r2SCAN predicts that a (010)-oriented surface of monoclinic Al3Nb15Sn2 (P2/m, monoclinic) has a surface energy of 2.13 J/m². r²SCAN+U+rVV10 predicts that tetragonal AsCu2LiO4 (I-42m, tetragonal) has a magnetic moment of 0.00 μB per atom. r2SCAN predicts that tetragonal CsN3 (I4/mcm) has a bulk modulus of 18 GPa. Measurements on it find a bulk modulus of 18 GPa (powder, 295 K, synchrotron XRD in a diamond anvil cell). r²SCAN+rVV10 gives monoclinic Au3F8 (P2_1/c, monoclinic) (remark: the magnetic order is undecided) a magnetic moment of 0.09 μB per atom. PBEsol+DMFT at 600 K with a fixed double counting, paramagnetic gives orthorhombic As2Cr2TiZr (Pmc2_1, orthorhombic) (double counting: fixed, bands: pbesol, kelvin: 600) a paramagnet's gap by DMFT of 0.0 eV, a mass enhancement by DMFT of 3.56, an electronic heat capacity coefficient γ by DMFT, per formula unit of 67.1 mJ/(mol K²), a lasting local moment by DMFT of 1.96 μB and an instantaneous local moment by DMFT of 2.76 μB. r2SCAN predicts that Mg4HfN4 (Pbcn) (no spin) has a volume of 12.5 Å³ per atom. r2SCAN gives triclinic Nb2O5Ta (P-1, triclinic) a magnetic moment of 0.00 μB per atom. r²SCANh gives monoclinic lead phosphate a formation energy of -2.07 eV per atom. As measured, it has a formation enthalpy of -620.3 kcal/mol (single crystal, 298 K). r²SCAN+U+rVV10 predicts that trigonal Mn(SO4)2 (manganese(IV) sulfate) (P-3, trigonal) has a density of 3.21 g/cm³ and an energy above competing phases of 24 meV/atom. r2SCAN predicts that a (100)-oriented surface of tetragonal Ba2HfNb4O9 (P4/mmm, tetragonal) has a surface energy of 1.36 J/m². r²SCAN+rVV10 gives cubic Ge3Se4 (Fd-3m, cubic) a magnetic moment of 0.00 μB per atom. r2SCAN predicts that tetragonal GeMg2P4Sn (I-4, tetragonal) has a volume of 23.5 Å³ per atom. r2SCAN gives tetragonal Co3In2IrTi2 (P4/nmm, tetragonal) a formation energy of -0.37 eV per atom. r²SCAN+rVV10 gives SiSeF8 (P1) a volume of 14.2 Å³ per atom. r2SCAN predicts that tetragonal SiTe4 (P-4, tetragonal) has a bulk modulus of 12 GPa. r²SCAN+U predicts that rhombohedral FeO3Rh (R3c, rhombohedral) has a magnetic moment of 0.00 μB per atom. r2SCAN predicts that tetragonal CaN2Ti (P4/nmm, tetragonal) (spin-restricted) has a density of 3.58 g/cm³ and a cohesive energy of 5.73 eV/atom. r2SCAN gives GaZrO4 (P21/c) a density of 5.16 g/cm³, an energy above competing phases of 165 meV/atom and a cohesive energy of 5.89 eV/atom. r²SCAN+U predicts that tetragonal NiRh2O4 (nickel rhodite) (I4_1md, tetragonal) has a largest atomic moment of 1.63 μB, a magnetisation of 0.00 T and a lead of parallel spins over the best other order of -1 meV per magnetic atom. derived from G0W0@HSE06 predicts that monoclinic Cd4F4H6MgO8Pb (Pm, monoclinic) has a widening of HSE06's gap by G0W0 of 1.33 eV. r²SCAN+rVV10 gives monoclinic Cl4MgSc (P2/m, monoclinic) a formation energy of -2.22 eV per atom. HSEsol gives cubic As6Be4Ge5Te (F-43m, cubic) a magnetic moment of 0.00 μB per atom. r2SCAN predicts that monoclinic InN3Zn3 (P2, monoclinic) has a formation energy of 0.05 eV per atom. r2SCAN gives Sr3MnO4 (Pca21) a magnetic moment of 0.00 μB per atom. r²SCAN+rVV10 predicts that tetragonal Au2Te6U (I4/mmm, tetragonal) (remark: the magnetic order is undecided) has a magnetic moment of 0.28 μB per atom. r2SCAN predicts that monoclinic AgBaTe2 (P2_1/c, monoclinic) has a computed band gap of 0.43 eV. r2SCAN predicts that monoclinic Ge6In9Ti5 (P2_1, monoclinic) has a density of 6.53 g/cm³, a cohesive energy of 3.71 eV/atom and a states at Fermi level of 0.335 per eV per atom. r²SCAN+U predicts that monoclinic CaF7NiY (P2_1, monoclinic) has a density of 4.27 g/cm³ and an energy above competing phases of 45 meV/atom. HSE06 predicts that rhombohedral Sc2S3 (scandium(III) sulfide) (R-3c, rhombohedral) has a computed least direct gap of 2.81 eV. Measurements on Sc2S3 (Fddd) find a band gap of 2.8 eV. r2SCAN gives tetragonal Al5P9Zn2 (I-4m2, tetragonal) a formation energy of -0.49 eV per atom. r²SCAN+rVV10 predicts that monoclinic Mg3Sb4ScTi (Pm, monoclinic) has a density of 4.83 g/cm³, an energy above competing phases of 109 meV/atom, a cohesive energy of 3.41 eV/atom and a states at Fermi level of 0.20 per eV per atom. r²SCAN+U+rVV10 gives monoclinic Cl8Mo2Ni (C2/m, monoclinic) a shear modulus of 12 GPa and a Young's modulus of 31 GPa.